DFT results

We ran SevenNet-0 (machine-learned potential) on Co₄NiPt (Pmn2₁, No. 31) (SL with (m, n) = (2, 2)) and found that its E_form is 0.0 eV atom⁻¹. When Ti₂ZnN MAX phase is calculated with DFT-PBEsol, the E_form is -1.2 eV atom⁻¹. When BaCa2Zn2In2 (R-3m) is calculated with DFT-HSE06 (remark: doubtful: it includes the strain energy of another functional's geometry), the E_form is -0.4 eV atom⁻¹. We ran DFT (LDA) on Mg₂Ag₃Hg (P-3m1, No. 164) (remark: doubtful: it includes the strain energy of another functional's geometry) and found that its E_form is -0.2 eV atom⁻¹. When Fe₂Pt₂NiAuCu₂ (P-4m2, No. 115) (SL with (m, n) = (1, 1)) is calculated with r²SCAN+rVV10 (remark: doubtful: it includes the strain energy of another functional's geometry), the E_form is -0.2 eV atom⁻¹. We ran DFT-HSE06 on ZrTiMo₂Mg₂C₂ (P3m1, No. 156) (SL with (m, n) = (2, 2)) (remark: doubtful: it includes the strain energy of another functional's geometry) and found that its E_form is -0.3 eV atom⁻¹. We ran TPSS on ZrPdPtSiGe (C222) (1 + 1 superlattice) (remark: doubtful: it includes the strain energy of another functional's geometry) and found that its E_form is -0.7 eV atom⁻¹. As measured, TiPd3 (P63/mmc) has a formation enthalpy of -260 kJ/mol (powder, direct synthesis calorimetry). We ran MS-B86bl on L12 TiPd₃ (remark: doubtful: it includes the strain energy of another functional's geometry) and found that its E_form is -0.7 eV atom⁻¹. When CrMoAs₄ (P-3m1, No. 164) (SL with (m, n) = (2, 2)) is calculated with DFT (LDA), the E_form is -0.1 eV atom⁻¹. When HfRuGe (P-6m2, No. 187) is calculated with DFT-PBEsol, the E_form is -0.6 eV atom⁻¹. We ran DFT (LDA) on Rh₃Ir (I4/mmm, No. 139) (remark: doubtful: it includes the strain energy of another functional's geometry) and found that its E_form is 0.0 eV atom⁻¹. When TiNbC (P3m1, No. 156) (SL with (m, n) = (3, 3)) is calculated with r²SCAN+SOC (remark: doubtful: it includes the strain energy of another functional's geometry), the E_form is -0.7 eV atom⁻¹.